DFT results

At the optB88-vdW level, rhombohedral indium monosulfide (InS) (space group R3m) shows an elastic constant C33 of 36.67 GPa, an elastic constant C44 of 11.23 GPa and a Poisson's ratio (Hill average) of 0.269.

According to DFT-PBE, rhombohedral AlInSb2 (space group R3m) has an elastic constant C33 of 82.32 GPa, an elastic constant C44 of 20.93 GPa, a Poisson's ratio (Hill average) of 0.264, a Vickers hardness (empirical estimate) of 3.547 GPa, a longitudinal speed of sound in a polycrystal of 3.903 km/s and a transverse speed of sound in a polycrystal of 2.208 km/s.

At the DFT-r2SCAN level, trigonal Al3P2Sb (space group P3m1) shows an elastic constant C33 of 155.8 GPa, an elastic constant C44 of 37.56 GPa, a Poisson's ratio (Hill average) of 0.257, a Vickers hardness (empirical estimate) of 6.572 GPa, a longitudinal speed of sound in a polycrystal of 6.499 km/s and a transverse speed of sound in a polycrystal of 3.717 km/s.

At the DFT-PBEsol level, Rb2Ca2AsSb (space group P4mm) shows an elastic constant C33 of 32.63 GPa, an elastic constant C44 of 6.87 GPa, a Poisson's ratio (Hill average) of 0.277, a longitudinal speed of sound in a polycrystal of 3.222 km/s, a transverse speed of sound in a polycrystal of 1.789 km/s and an elastic Debye temperature of 178.2 K.

According to DFT-PBE, tetragonal zinc gallium selenide (ZnGa2Se4) (space group I-4) (same cell size and shape as ZnIn2Se4) has an elastic constant C33 of 44.89 GPa, an elastic constant C44 of 23.62 GPa, a Poisson's ratio (Hill average) of 0.154, a longitudinal speed of sound in a polycrystal of 3.279 km/s, a transverse speed of sound in a polycrystal of 2.096 km/s and an elastic Debye temperature of 224.8 K.

At the PBE+D3(BJ) level, ZrS2 (space group P-3m1) shows an elastic constant C33 of 46.53 GPa and an elastic constant C44 of 12.84 GPa.

According to PBEsol+D3(BJ), ε-indium monoselenide has an elastic constant C33 of 64.95 GPa and an elastic constant C44 of 17.07 GPa.

According to PBE+D3(BJ), hexagonal MoWO2S2 (space group P-6m2) has an elastic constant C33 of 60.41 GPa and an elastic constant C44 of 10.88 GPa.

According to PBE+D3(BJ), α-magnesium chloride has an elastic constant C33 of 23.85 GPa, an elastic constant C44 of 5.32 GPa and a Poisson's ratio (Hill average) of 0.259.

At the DFT-PBEsol level, tetragonal ZnPdMg2 (space group P4/mmm) shows an elastic constant C33 of 90.81 GPa and an elastic constant C44 of 63.36 GPa.

At the DFT-r2SCAN level, hexagonal HfKPBr2 (space group P-6m2) shows an elastic constant C33 of 73.69 GPa, an elastic constant C44 of 19.62 GPa and a Poisson's ratio (Hill average) of 0.396.

At the DFT-PBE level, 2H delafossite copper indium oxide shows an elastic constant C33 of 303.3 GPa, an elastic constant C44 of 18.71 GPa, a Poisson's ratio (Hill average) of 0.363, a longitudinal speed of sound in a polycrystal of 5.236 km/s, a transverse speed of sound in a polycrystal of 2.430 km/s and an elastic Debye temperature of 336.2 K.

At the GFN1-xTB (tight binding) level, wurtzite AgBr (space group P63mc) shows an elastic constant C33 of 50.76 GPa, an elastic constant C44 of 4.96 GPa, a Poisson's ratio (Hill average) of 0.427, a longitudinal speed of sound in a polycrystal of 3.020 km/s, a transverse speed of sound in a polycrystal of 1.076 km/s and an elastic Debye temperature of 115.1 K. When AgBr (Fm-3m) is measured, the Poisson's ratio is 0.401 (treated as isotropic solid), the longitudinal speed of sound is 3.06 km/s (low temperature, LA phonon velocity near zone centre) and the Debye temperature is 144 K (298 K, calorimetric, room temperature fit).

At the GFN1-xTB (tight binding) level, hexagonal MoZrS4 (space group P-6m2) (remark: doubtful: it relaxed to a cell whose proportions differ from the given one's by over 8%) shows an elastic constant C33 of 75.89 GPa, an elastic constant C44 of 7.26 GPa and a Poisson's ratio (Hill average) of 0.331.

At the r2SCAN+rVV10 level, tetragonal Al3SbAs2 (space group I-4m2) shows an elastic constant C33 of 104.5 GPa, an elastic constant C44 of 49.87 GPa, a Poisson's ratio (Hill average) of 0.265, a Vickers hardness (empirical estimate) of 5.936 GPa, a longitudinal speed of sound in a polycrystal of 5.593 km/s and a transverse speed of sound in a polycrystal of 3.161 km/s.

According to DFT-PBEsol, tetragonal Hf2LaNaO6 (space group P4/mmm) has an elastic constant C33 of 374.2 GPa, an elastic constant C44 of 63.17 GPa, a Poisson's ratio (Hill average) of 0.290, a longitudinal speed of sound in a polycrystal of 6.257 km/s, a transverse speed of sound in a polycrystal of 3.403 km/s and an elastic Debye temperature of 475.7 K.

At the DFT-PBEsol level, tetragonal Co2AgTa (space group P4/mmm) shows an elastic constant C33 of 316.8 GPa, an elastic constant C44 of 150.3 GPa, a Drude plasma energy (mean over directions) of 2.675 eV, a Drude plasma energy (in the basal plane) of 2.857 eV, a Drude plasma energy (along c) of 2.268 eV and a resistivity times mean free path, ρλ (mean over directions) of 38.85 10⁻¹⁶ Ω m².

According to DFT (LDA), trigonal CuAgI2 (space group P3m1) has an elastic constant C33 of 76.84 GPa and an elastic constant C44 of 5.29 GPa.

According to DFT-PBEsol, rhombohedral Ga2InScO6 (space group R3) has an elastic constant C33 of 244.0 GPa, an elastic constant C44 of 68.64 GPa, a Poisson's ratio (Hill average) of 0.318, a longitudinal speed of sound in a polycrystal of 6.826 km/s, a transverse speed of sound in a polycrystal of 3.528 km/s and an elastic Debye temperature of 531.2 K.

At the DFT-PBEsol level, trigonal SnSi5 (space group P3m1) (same cell size and shape as GeSi5) shows an elastic constant C33 of 199.1 GPa and an elastic constant C44 of 42.52 GPa.

At the DFT-PBE level, SrMg2Bi2 (space group P-3m1) shows an elastic constant C33 of 57.05 GPa and an elastic constant C44 of 22.90 GPa.

At the AM05 level, rutile GeO2 (space group P42/mnm) shows an elastic constant C33 of 487.6 GPa, an elastic constant C44 of 132.2 GPa, a Poisson's ratio (Hill average) of 0.275, a longitudinal speed of sound in a polycrystal of 7.735 km/s, a transverse speed of sound in a polycrystal of 4.312 km/s and an elastic Debye temperature of 670.2 K. Experimentally, GeO2 (P42/mnm) has a C33 of 599.4 GPa (single crystal, ultrasonics), a C44 of 161.5 GPa (rutile structure, 298 K), a Poisson's ratio of 0.256 (rutile, 293 K, Hill average of single-crystal elastic constants, ultrasonic pulse), a longitudinal speed of sound of 8.56 km/s (rutile, 293 K, Hill average of single-crystal elastic constants, ultrasonic pulse), a transverse speed of sound of 4.902 km/s (rutile, 293 K, Hill average of single-crystal elastic constants, ultrasonic pulse) and a Debye temperature of 870 K (tetragonal).

At the DFT-PBEsol level, rhombohedral InGa4N5 (space group R-3m) shows an elastic constant C33 of 475.1 GPa, an elastic constant C44 of 122.4 GPa, a Poisson's ratio (Hill average) of 0.245, a longitudinal speed of sound in a polycrystal of 7.177 km/s, a transverse speed of sound in a polycrystal of 4.172 km/s and an elastic Debye temperature of 639.4 K.

According to r2SCAN+rVV10, Sr4Al2TaNbO12 (space group I4/mmm) has an elastic constant C33 of 305.4 GPa and an elastic constant C44 of 122.5 GPa.

According to DFT-PBEsol, hexagonal ZrMoN2 (space group P-6m2) has an elastic constant C33 of 435.3 GPa, an elastic constant C44 of 149.6 GPa, a Poisson's ratio (Hill average) of 0.303, a longitudinal speed of sound in a polycrystal of 7.651 km/s, a transverse speed of sound in a polycrystal of 4.070 km/s and an elastic Debye temperature of 614.4 K.

According to DFT-PBE, rhombohedral germanium monosulfide (GeS) (space group R3m) has an elastic constant C33 of 36.80 GPa, an elastic constant C44 of 36.29 GPa, a Poisson's ratio (Hill average) of 0.213, a longitudinal speed of sound in a polycrystal of 4.299 km/s, a transverse speed of sound in a polycrystal of 2.595 km/s and an elastic Debye temperature of 309.4 K.

At the DFT-r2SCAN level, C40 niobium disilicide shows an elastic constant C33 of 469.4 GPa, an elastic constant C44 of 144.5 GPa, a Poisson's ratio (Hill average) of 0.176, a longitudinal speed of sound in a polycrystal of 8.261 km/s, a transverse speed of sound in a polycrystal of 5.180 km/s and an elastic Debye temperature of 695.5 K. In the lab, it shows a C33 of 468 GPa (single crystal, resonant ultrasound spectroscopy), a C44 of 145.3 GPa (single crystal, resonant ultrasound spectroscopy), a Poisson's ratio of 0.18 (295 K, resonant ultrasound) and a Debye temperature of 579 K (calorimetric, low-temperature specific heat).

According to DFT-PBE, rhombohedral AlScGa2O6 (space group R3) has an elastic constant C33 of 297.4 GPa, an elastic constant C44 of 79.62 GPa, a Poisson's ratio (Hill average) of 0.300, a longitudinal speed of sound in a polycrystal of 7.857 km/s, a transverse speed of sound in a polycrystal of 4.198 km/s and an elastic Debye temperature of 644.3 K.

At the DFT-PBEsol level, tetragonal Ag2YB2C (space group I4/mmm) shows an elastic constant C33 of 267.8 GPa, an elastic constant C44 of 34.90 GPa, a Drude plasma energy (mean over directions) of 4.961 eV, a Drude plasma energy (in the basal plane) of 5.088 eV, a Drude plasma energy (along c) of 4.696 eV and a resistivity times mean free path, ρλ (mean over directions) of 14.56 10⁻¹⁶ Ω m².

According to DFT-PBE, trigonal GaAlCu2O4 (space group P-3m1) has an elastic constant C33 of 485.6 GPa, an elastic constant C44 of 33.77 GPa, a Poisson's ratio (Hill average) of 0.313, a longitudinal speed of sound in a polycrystal of 6.724 km/s, a transverse speed of sound in a polycrystal of 3.509 km/s and an elastic Debye temperature of 528.0 K.

At the DFT-PBEsol level, tetragonal Cd4SeTe3 (space group P4/mmm) shows an elastic constant C33 of 100.2 GPa, an elastic constant C44 of 18.10 GPa, a Poisson's ratio (Hill average) of 0.322, a longitudinal speed of sound in a polycrystal of 3.528 km/s, a transverse speed of sound in a polycrystal of 1.809 km/s and an elastic Debye temperature of 203.7 K.

According to DFT-PBE, 2H-silver gallium oxide has an elastic constant C33 of 382.0 GPa, an elastic constant C44 of 16.44 GPa and a Poisson's ratio (Hill average) of 0.348.